formula, symmetry, system, experiment, functional, remark, result
CaFeF4, "I4/mcm, no. 140", -, -, r2SCAN+U, -, largest atomic moment 3.46 μB; magnetisation 0.00 T; lead of parallel spins over the best other order -2 meV per magnetic atom
LaCo3Ni2, Cmmm, -, -, r²SCAN, -, net moment 0.88 μB per atom
Sr4CoRe2O12, "R-3m, no. 166", -, -, r2SCAN+U, -, volume 12.5 Å³ per atom
MnGaN2, "Pna2_1, no. 33", -, -, r²SCAN, -, density 5.51 g/cm³; energy above competing phases 198 meV/atom; cohesive energy 4.33 eV/atom
Ta5Cu3Si5, "Cm, no. 8", -, -, GGA-PBE, -, volume 14.6 Å³ per atom
AuIn3Bi, R3m, -, -, r²SCAN, -, volume 30.1 Å³ per atom
RbKCl, R3m, -, -, r2SCAN+rVV10, -, density 1.86 g/cm³; energy above competing phases 66 meV/atom; cohesive energy 2.48 eV/atom; states at Fermi level 0.27 per eV per atom
Cs3FeCl5, "Cmcm, no. 63", -, -, r2SCAN+U+rVV10, -, density 3.80 g/cm³; energy above competing phases 50 meV/atom
NaTlS2, R-3m, -, -, r²SCAN, -, volume 22.2 Å³ per atom
Ba4SbSe2, "Cmmm, no. 65", -, -, r2SCAN+rVV10, -, energy of formation -1.75 eV per atom
CsCd3ScS5, "R3m, no. 160", -, -, HSE, -, calculated band gap 2.67 eV
LiLa2SbN4, "P2_1/m, no. 11", -, -, r2SCAN+rVV10, -, net moment 0.00 μB per atom
K2Si5S11, P1, -, -, r2SCAN+rVV10, -, density 2.20 g/cm³; energy above competing phases 32 meV/atom; cohesive energy 4.25 eV/atom
Li4BeCrN4, I-4, no spin, -, r²SCAN, -, volume 8.8 Å³ per atom
TiNbRu2As2, "P-4m2, no. 115", -, -, GGA-PBEsol, -, energy of formation -0.49 eV per atom
LiNbO3, "Fmm2, no. 42", -, LiNbO3 (R3c): density 4.64 g/cm³ (298 K), r²SCAN, -, density 2.90 g/cm³; energy above competing phases 159 meV/atom; cohesive energy 5.94 eV/atom
LiMoF4, "C222_1, no. 20", -, -, r2SCAN+U, -, density 3.73 g/cm³
ferroelectric orthorhombic ZrO2, -, -, "ZrO2 (P21/c): bulk modulus 187 GPa (single crystal, average of single-crystal elastic constants from Brillouin scattering)", r²SCAN, -, bulk modulus 205 GPa
SrMgMnSb2, "C2, no. 5", -, -, r²SCAN, -, largest atomic moment 4.33 μB; magnetisation 0.00 T; lead of parallel spins over the best other order -125 meV per magnetic atom
EuSiO3, "Cmc2_1, no. 36", -, -, "r2SCAN+U, with Eu²⁺ and U = 5 eV", -, position of the lowest empty 4f level by r2SCAN+U 12.9 eV; position of the highest filled 4f level by r2SCAN+U 2.2 eV
Ba4Sb2O, "I4mm, no. 107", -, -, "a learned potential, harmonic, on a structure that the potential relaxed and DFT didn't", -, "lowest optical phonon at Γ (negative if imaginary) by a learned potential 54 cm⁻¹; highest phonon at Γ without the LO shift by a learned potential 237 cm⁻¹; lowest phonon among the waves that double the cell (negative if imaginary) by a learned potential 26 cm⁻¹; most imaginary phonon (negative, or 0 if there is none) by a learned potential 0 cm⁻¹; top of the phonon spectrum by a learned potential 363 cm⁻¹; mean phonon frequency by a learned potential 109 cm⁻¹"
MnFe2IrPt2, P4/mmm, -, -, GGA-PBE, -, calculated band gap 0.00 eV
Li3CuMn2Te4, "P-42m, no. 111", -, -, r²SCAN, -, net moment 0.00 μB per atom
NaLiSi3O7, "C222_1, no. 20", "gap: HSE06, wavelength: 589, thickness: 500", -, r2SCAN with independent particles and HSE06's gap, -, spread of the onset of absorption between polarisations 0.11 eV; absorption coefficient at 589 nm 0.00 per μm; electronic permittivity by independent particles 2.30; Abbe number 79.0
Rb2WNCl5, "I4/mmm, no. 139", -, -, r2SCAN+rVV10, -, volume 27.2 Å³ per atom
Cs2HgZnF6, "P-6m2, no. 187", -, -, DD-r2SCANH with spin-orbit coupling, -, excess of the least direct gap over the band gap by DD-r2SCANH 0.00 eV
LaLuO2F2, "C2/c, no. 15", -, -, HSE, -, calculated band gap 6.26 eV
Li3Cr2SiF12, "Fddd, no. 70", -, -, r2SCAN+U, the magnetic order is undecided, net moment 0.39 μB per atom
Co2CrBr6, "Pc, no. 7", -, -, r2SCAN+U+rVV10, -, density 4.89 g/cm³; energy above competing phases 61 meV/atom
Cr3B, "Pm-3n, no. 223", -, -, r²SCAN, -, volume 9.7 Å³ per atom
YMgCo4, "F-43m, no. 216", -, -, r²SCAN, -, density 6.70 g/cm³; cohesive energy 4.19 eV/atom; states at Fermi level 1.076 per eV per atom
RbK2VO4, "Cc, no. 9", -, -, r²SCAN, -, energy of formation -2.32 eV per atom